Ca2ZnSi (Fm-3m, #225) / mBEEF / atomic volume 24.2 Å³ per atom
InFeIr2 (Fm-3m, #225) / SOGGA / DOS near EF (about ±0.2 eV) 0.933 states/eV per atom / Fermi-surface average of vF 1.899 10⁵ m/s / degree of spin polarisation around EF -80.34 % / largest local spin magnetic moment μ_spin 3.163 μB
NbRu3O8 (C2/m, #12), external pressure of 5 GPa / r2SCAN meta-GGA / DOS near EF (about ±0.4 eV) 0.636 states/eV per atom
Ca2OsBiO6 (R-3, #148), -3% equibiaxial strain in (0001) / HSE12 / largest local spin magnetic moment μ_spin 2.266 μB
Ta3Nb4 (I4/mmm, #139) / GGA-PBEsol / unit cell dimension a 3.277 Å / lattice parameter c 22.93 Å / density 12.33 g/cm^3 / avg. NN distance rNN 2.834 Å
LiTaSe3 (Pnma, #62) / GGA-PBEsol (remark: without LO-TO splitting) / highest-frequency Γ mode without LO–TO splitting 424 1/cm
Ta2Zn (Fmmm, #69), ε_[010] = -1%, uniaxial / r2SCAN meta-GGA / unit cell dimension a 3.594 Å / unit-cell parameter b 4.271 Å / lattice parameter c 13.12 Å / density 14.10 g/cm^3 / avg. NN distance rNN 2.790 Å / shortest Ta nearest-neighbour distance 2.790 Å
Rh2CoBi (I4/mmm), spins up-up-down / HSE06 hybrid DFT (remark: doubtful) / energy relative to the state initialized with parallel spins 66.33 meV per Co atom
Fe2CoPdNi4 (P4/mmm, #123), with the lattice vectors of Fe2PtPdNi4 / HSE06 hybrid DFT / DOS near EF (about ±0.2 eV) 0.278 states/eV per atom / degree of spin polarisation around EF -43.34 % / largest local spin magnetic moment μ_spin 3.609 μB
SiSn (P-3m1, #164), ε_[11-20] = +1%, uniaxial / SG4 (remark: doubtful: the gap is so narrow that the bands may be crossed or inverted) / calculated Eg (direct) 0.073 eV
Cs2LiFeCl6 (Fm-3m) / TPSS (remark: not the ground state) / atomic volume 26.7 Å³ per atom
NaBa2O6At (Fm-3m), -1.2% uniaxial strain along [001] / PET-MAD-S 1.6 (machine-learned potential) / E_strain 0.970 meV atom⁻¹ / uniaxial normal stress (compression negative) -1.803 GPa
tetragonal neodymium orthoniobate / GGA-PBEsol / largest local spin magnetic moment μ_spin 2.808 μB
ZrSi2 (Cmcm), +2.25% uniaxial strain along [100] / HSE06 hybrid DFT (remark: doubtful: the k-mesh, or the interpolation on it, may be too coarse) / DOS near EF (about ±0.2 eV) 0.243 states/eV per atom
Hf3IrAu2Al3 (P-62m, #189), external pressure of 12 GPa / PET-OMat-S (machine-learned potential) / atomic volume 16.8 Å³ per atom
Ge2S2TeSe (Pmc21) / HSE06+D3(BJ) / calculated band-gap energy 0.00 eV
Zn4Hg3Se3Te4 (R3m, #160), -1% equibiaxial strain in (0001) / Stillinger-Weber (force field) / E_strain 1.476 meV atom⁻¹ / mean in-plane stress σ∥ (positive = tensile) -0.872 GPa
LuPd5Ge2 (Immm) / PET-OMat-S (machine-learned potential) / compression modulus 133 GPa
Ni2In-type Cu2In / AM05 / DOS near EF (about ±0.2 eV) 0.171 states/eV per atom
cobaltous iodide, sheet / r2SCAN meta-GGA / avg. NN distance rNN 2.799 Å / geometric thickness (center to center of the outermost atoms) 3.093 Å / unit cell dimension a 4.041 Å / average Co-site bond length (6 nearest neighbors) 2.799 Å
Mg2SbAs3 (Cmc21), at 0.5 GPa / r2SCAN meta-GGA / average electron effective mass 0.38 mₑ
Ta5WCo4 (P4/mmm, #123) / r²SCAN+rVV10 (remark: doubtful: a missing or small moment may come from starting with too little spin, or none) / E_form 0.02 eV per atom
Heusler FeCo2Ge (Fm-3m) / RPA@PBEsol (remark: doubtful: it includes the strain energy of another functional's geometry) / E_form -0.16 eV per atom [measured: formation enthalpy -46.39 kJ/mol, or -0.1202 eV/atom (powder, 298 K, high-temperature direct synthesis calorimetry)]
Cs2NaSmCl6 (Fm-3m) / GGA-PBEsol / atomic volume 31.0 Å³ per atom
ScGaB2O6 (R-3, #148) / HSE06 hybrid DFT (remark: doubtful) / hole conductivity effective mass (directional harmonic mean) 2.038 mₑ
Sr2Ti2SnO8 (C2/m, #12) / GGA-PBEsol / atomic volume 13.8 Å³ per atom
RbCN (R3m, #160) / BEEF-vdW / atomic volume 24.0 Å³ per atom
C6H16Al2Cl4N2 (P-1, #2), ε_[010] = -1%, uniaxial / HSE06+D3 / unit cell dimension a 6.765 Å / unit-cell parameter b 7.253 Å / lattice parameter c 8.138 Å / density 1.515 g/cm^3 / avg. NN distance rNN 1.310 Å / shortest Cl nearest-neighbour distance 2.112 Å
tetragonal SiS2 (I-42d), at 6 GPa / GGA-PBEsol (remark: doubtful) / hole conductivity effective mass (directional harmonic mean) 0.506 mₑ
TaSi5C6 (P-4m2) / GGA-PBEsol (remark: without LO-TO splitting) / highest-frequency Γ mode without LO–TO splitting 867 1/cm
rock-salt ScP (Fm-3m) / GGA-PBEsol / E_form -1.56 eV per atom [measured: formation enthalpy -343 kJ/mol (298 K, Knudsen effusion at 1767-2209 K)]
Na2VS2F (C2/m), at 16 GPa / DFT-LDA / DOS near EF (about ±0.4 eV) 0.323 states/eV per atom / largest local spin magnetic moment μ_spin 0.000 μB